Al<sub>2</sub>CoLu [Cmcm] was studied in PBEsol+U, where its density of states within about 0.2 eV of the Fermi level equals 0.668 states/eV per atom.
Within SCAN, 9R-barium metasilicate (+1.5% biaxial strain parallel to (0001)) is found to have a hole mass (harmonic mean over directions) of 1.851 m_e.
AgNi<sub>3</sub>Ir<sub>4</sub> [P-4m2] was studied in r2SCAN meta-GGA, where its density equals 16.43 g/cm³, its mean distance to the nearest neighbour equals 2.644 Å, its lattice constant a equals 3.752 Å, its lattice constant c equals 7.557 Å and its mean distance from the Ir site to its 12 nearest neighbours equals 2.652 Å.
MoTaAsP [Imm2] (ε_[100] = -0.75%, uniaxial) was studied in r2SCAN meta-GGA, where its lattice constant a equals 3.284 Å, its lattice constant b equals 3.382 Å, its lattice constant c equals 11.43 Å, its density equals 10.02 g/cm³, its mean distance to the nearest neighbour equals 2.502 Å and its shortest distance from Ta to its first shell of neighbours equals 2.522 Å.
Within rev-vdW-DF2, NiInCu<sub>2</sub>F<sub>8</sub> [Cmmm] is found to have a formation energy of -1.87 eV/atom.
Within evGW0@r2SCAN, scandium niobate (ScNbO<sub>4</sub>) [Cmmm] is found to have a calculated band gap of 3.87 eV. As measured, ScNbO4 (monoclinic wolframite-type, P2/c) has a band gap of 4.8 eV (powder, UV-vis diffuse reflectance).
Within PET-OMAD-S (machine-learned potential), Nb<sub>4</sub>Ta<sub>2</sub>As<sub>3</sub>Sb<sub>3</sub> [Cm] is found to have a lowest optical phonon at the zone centre (negative if imaginary) of 79.81 cm⁻¹.
MgCu<sub>2</sub>SiSSe<sub>3</sub> [Cm] was studied in r2SCAN meta-GGA, where its mean electron effective mass equals 0.19 m_e.
BiLaO<sub>4</sub> [C2/c] (ε_[010] = -0.5%, uniaxial) was studied in HSE06 hybrid DFT, where its volume equals 14.7 Å³/atom.
Within DFT (PBEsol), NiV<sub>4</sub>Nb [F-43m] is found to have a lowest optical phonon at the zone centre (negative if imaginary) of 138.9 cm⁻¹.
Within r2SCAN meta-GGA, Pt<sub>5</sub>W [P4/mmm] (16 GPa) is found to have a lattice constant a of 2.716 Å, a lattice constant c of 11.88 Å, a density of 21.96 g/cm³, a mean distance to the nearest neighbour of 2.713 Å, a shortest distance from Pt to its first shell of neighbours of 2.710 Å and a longest distance from Pt to its first shell of neighbours of 2.811 Å.
Within HSE06 hybrid DFT, Ga<sub>3</sub>Y<sub>6</sub>O<sub>2</sub> [I4/mmm] is found to have a bulk modulus of 76 GPa.
Within HSE06 hybrid DFT, V<sub>3</sub>TaHf<sub>2</sub>C<sub>4</sub> [P-3m1] is found to have a density of states within about 0.2 eV of the Fermi level of 0.286 states/eV per atom, a spin polarisation near the Fermi level of 18.71 % and a largest spin moment on one atom of 1.312 μB.
Within MGGAC, Cl [Cmce] (remark: doubtful) is found to have a hole mass (harmonic mean over directions) of 4.003 m_e.
Within HSE06+D3(BJ), Pt<sub>2</sub>NbSe<sub>3</sub>Te<sub>3</sub> [P3m1] (remark: doubtful: it includes the strain energy of another functional's geometry) is found to have a formation energy of -0.48 eV/atom.
Within r2SCAN meta-GGA, K<sub>2</sub>TeCl<sub>4</sub>I<sub>2</sub> [I4/m] is found to have an elastic Debye temperature of 127.6 K.